We ran DFT (LDA) on ScGa2AlO6 [R-3] (R-3 order with 100% unlike pairs) and found that its conduction-band effective mass is 0.35 m_0.

When MgMnO3 [Pm-3m, cubic] is calculated with DFT-PBE, the magnetic moment per atom is 0.6 μB/atom.

When Sc2InGaO6 [R3, rhombohedral] is calculated with DFT-PBE, the lattice constant a is 5.330 angstrom, the lattice constant c is 14.38 angstrom, the mass density is 5.216 g/cm^3, the mean nearest-neighbour distance is 2.038 angstrom, the shortest bond length from In to its first coordination sphere is 2.151 angstrom and the longest In bond length in the first coordination shell is 2.295 angstrom.

We ran DFT-PBE on LaYAl2O6 [R32] and found that its lowest zone-centre optic mode frequency (negative when imaginary) is -83.98 cm⁻¹.

We ran DFT-PBEsol on TaNb2P3 [Cm, monoclinic] (-4.5% [010] uniaxial strain) and found that its longest Nb bond length in the first coordination shell is 2.526 angstrom and its average Poisson strain is 1.557 %.

We ran DFT-PBEsol on Ba2CuTe3 [P-6] (at 8 GPa) (remark: doubtful) and found that its N(EF) is 0.222 states/eV per atom.

In the lab, Si0.5Ge0.5 (diamond-type random alloy, Fd-3m) shows a highest zone-centre phonon of 490 cm⁻¹ (film, 300 K, Raman scattering). When SiGe [Pmma, orthorhombic] (1.5 GPa) is calculated with SevenNet-l3i5 (machine-learned potential) (remark: without LO-TO splitting), the highest optical phonon frequency at Γ is 467 cm⁻¹.

When Sb2O4Se [C2/m, monoclinic] (6 GPa) is calculated with DFT (LDA), the N(E) within ~0.2 eV of EF is 0.357 states/eV per atom.

When Cr3Fe3Ir2 [P-6m2, hexagonal] is calculated with DFT (LDA), the lattice constant a is 5.080 angstrom, the lattice constant c is 4.005 angstrom, the mass density is 13.13 g/cm^3 and the mean nearest-neighbour distance is 2.433 angstrom.

We ran B3LYP on InAlSb2 [P-4m2] (+2% biaxial strain in the (110) plane, other dimensions held) and found that its calculated band gap Eg is 1.3 eV.

We ran r2SCAN+D3(BJ)-ATM on La2Si2O7 [P21/m, monoclinic] and found that its conduction-band effective mass is 0.86 m_0.

We ran DFT-r2SCAN on PbSc2NbO6 [R32, rhombohedral] and found that its N(EF) is 0.580 states/eV per atom.

When half-Heusler YPdBi [F-43m, cubic] is calculated with DFT-r2SCAN, the volume per atom is 25 Å³/atom.

We ran DFT-PBE on AgIrCo2 [P4/mmm, tetragonal] and found that its N(E) within ~0.2 eV of EF is 1.111 states/eV per atom, its mean carrier speed at the Fermi energy is 3.401 10⁵ m/s, its near-EF spin polarization is -51.13 % and its largest atomic spin magnetic moment is 1.832 μB.

In the lab, Mg3As2 (cubic, Ia-3) shows a band gap of 2.6 eV. We ran DFT-PBE on Mg3As2 [Pn-3m, cubic] and found that its calculated band gap Eg is 0.5 eV.

We ran PBEsol+D3(BJ) on monoclinic NaN3 (4.5 GPa) (remark: doubtful) and found that its conduction-band effective mass is 1.09 m_0.

We ran DFT-PBEsol on BaPbHf2O6 [Amm2, orthorhombic] and found that its conduction-band effective mass is 0.95 m_0.

We ran DFT-PBEsol on ZrTi3O8 [C222, orthorhombic] (under uniaxial strain of +3% in the [001] direction, other dimensions fixed) (remark: doubtful) and found that its hole effective mass (harmonic mean over directions) is 2.502 m_0.

We ran PBEsol+D3(BJ) on α-SnCN2H5I3 [Amm2] (+3% uniaxial strain along [010], other dimensions held) and found that its calculated band gap Eg is 0.8 eV.

We ran DFT-PBEsol on GeTi2O6 [C2, monoclinic] (remark: doubtful) and found that its conduction-band effective mass is 1.84 m_0.

When unstrained MnS (F-43m) is measured, the volume is 21.95 Å³/atom (diffraction). We ran DFT-PBE on MnS [P63/mmc, hexagonal] (-2.4% [0001] uniaxial strain) and found that its volume per atom is 16 Å³/atom.

We ran rVV10 on GeSi2N4 [Cc] (+1% biaxial strain in the (010) plane, other dimensions held) and found that its calculated band gap Eg is 2.8 eV.

As measured, Ga2AlN3 (alloy, P63mc) has a band gap of 4.09 eV (film, photoluminescence peak). When Ga2AlN3 [P63mc] (-3% biaxial strain in the (10-10) plane) is calculated with mBJ, the calculated direct band gap is 3.803 eV.

We ran MACE-MPA-0 (machine-learned potential) on Hf3Sn3N8 [R-3m, rhombohedral] (remark: without LO-TO splitting) and found that its highest optical phonon frequency at Γ is 673 cm⁻¹.

In the lab, CdCl2 (R-3m) shows a band gap of 6.4 eV (single crystal, near-normal-incidence reflectance). We ran DFT-PBEsol on CdCl2 [P42/mnm, tetragonal] and found that its calculated band gap Eg is 2.5 eV.

We ran DFT-PBEsol on Co4InBi [P-6m2, hexagonal] and found that its N(E) within ~0.2 eV of EF is 1.726 states/eV per atom, its near-EF spin polarization is -61.34 % and its largest atomic spin magnetic moment is 1.298 μB.

When TiMoNi4 [F-43m] is calculated with PET-OMat-S (machine-learned potential) (remark: without LO-TO splitting), the highest optical phonon frequency at Γ is 408 cm⁻¹.

We ran PBE+D3(BJ) on W2MoReTe8 [Pm, monoclinic] (4 GPa) and found that its lattice constant a is 6.239 angstrom, its b-axis length is 3.413 angstrom, its lattice constant c is 12.98 angstrom, its mass density is 10.08 g/cm^3, its mean nearest-neighbour distance is 2.701 angstrom and its shortest bond length from Re to its first coordination sphere is 2.661 angstrom.

As measured, LaZn2 (Imma) has a volume of 23.00 Å³/atom (diffraction). When LaZn2 [Imma] is calculated with DFT-PBEsol, the volume per atom is 21 Å³/atom.

In the lab, CaTe (Fm-3m) shows a = 6.363 Å (powder, X-ray diffraction) and a density of 4.33 g/cm³ (B1). When rocksalt CaTe [Fm-3m, cubic] is calculated with DFT-PBEsol, the lattice constant a is 6.292 angstrom, the mass density is 4.472 g/cm^3, the mean nearest-neighbour distance is 3.146 angstrom and the shortest interatomic distance involving Ca is 3.146 angstrom.

Experimentally, BN (zincblende, F-43m) at ambient pressure has a band gap of 6.4 eV (300 K). We ran PBE0@PBE on BN [F-43m, cubic] (1.5 GPa) and found that its calculated band gap Eg is 6.5 eV.

When In2Ga3Al3N8 [Pm, monoclinic] (-3% (001) biaxial strain, out-of-plane dimension fixed) is calculated with DFT-r2SCAN, the mean nearest-neighbour distance is 1.900 angstrom, the shortest bond length from Al to its first coordination sphere is 1.841 angstrom and the longest Al bond length in the first coordination shell is 1.896 angstrom.